{"formula": "TaSiCSn", "sg": "P3m1, trigonal", "xc": "optB86b-vdW", "density of electronic states g(E) within roughly 0.4 eV on either side of the Fermi level [states/eV per atom]": 0.570}
{"formula": "TiH2 (titanium(II) hydride)", "sg": "P42/mnm, tetragonal", "xc": "PBEsol", "cell volume per atom [Å^3/atom]": 7.7, "experimental value": "TiH2 (Fm-3m): volume = 7.42 Å³/atom (diffraction)"}
{"formula": "In2GaAlO6", "sg": "R3, rhombohedral", "xc": "mBJ", "calculated E_gap [eV]": 4.14}
{"formula": "VMo2CrN4", "sg": "P-6m2, hexagonal", "case": "+5.4% shear strain between [11-20] and [0001]", "xc": "WC", "calculated E_gap [eV]": 0.00}
{"formula": "ordered Sn0.5Si0.5O2", "sg": "C2, monoclinic", "case": "+2% uniaxial strain along [001]", "xc": "PBEsol", "unit-cell edge length a [Å]": 5.268, "b lattice parameter [Å]": 9.232, "lattice constant c [Å]": 9.085, "crystallographic density Dx [g cm⁻³]": 3.169, "average nearest-neighbor distance [Å]": 1.701, "shortest Sn–X distance (X in the first shell) [Å]": 1.920}
{"formula": "Tl2CoFeF7", "sg": "Imma", "xc": "PBE+U", "maximum local spin moment [Bohr magnetons]": 4.410}
{"formula": "ZrSnS3Se", "sg": "P3m1, trigonal", "case": "+1.5% biaxial strain in the (0001) plane, other dimensions held", "xc": "HSE06@PBE", "calculated smallest direct gap [eV]": 1.987}
{"formula": "HfZrSi2O8", "sg": "I-4m2", "xc": "HSE06@PBE", "calculated smallest direct gap [eV]": 7.395}
{"formula": "V6PtPd", "sg": "P4/mmm, tetragonal", "xc": "MACE-MPA-0 (machine-learned potential)", "Hill-averaged shear modulus GH [GPa]": 59.42, "Young's modulus (Voigt–Reuss–Hill average) [GPa]": 162.2, "elastic constant C11 [GPa]": 288.4, "elastic constant C12 [GPa]": 131.0, "elastic constant C13 [GPa]": 182.4, "elastic constant C33 [GPa]": 237.5}
{"formula": "KLaRuO4", "sg": "I4mm", "xc": "SevenNet-0 (machine-learned potential)", "lowest zone-center optical phonon frequency (negative if imaginary) [cm^-1]": 49.68}
{"formula": "Ba2ZrHfO6", "sg": "P4/mmm, tetragonal", "xc": "PBE", "cell volume per atom [Å^3/atom]": 15.0}
{"formula": "ε-Ag3Sn", "sg": "Pmmn", "xc": "MACE-MPA-0 (machine-learned potential)", "enthalpy of formation [eV/atom]": -0.02, "experimental value": "formation enthalpy = -18.8 kJ/mol (extrapolated from measurements at 327 to 427 K, at 298 K, by electromotive force measurements)"}